BaC6Te (R3c, #161); r²SCAN, for one domain at 0 K; magnitude of the longitudinal piezoelectric coefficient d33 along c: 26.6 pC/N
SnSe (R3m); r²SCAN+rVV10; formation energy from the elements: -0.44 eV per atom; vs experiment: SnSe (Pnma): formation enthalpy -83.27 kJ/mol (298 K, Knudsen effusion mass spectrometry)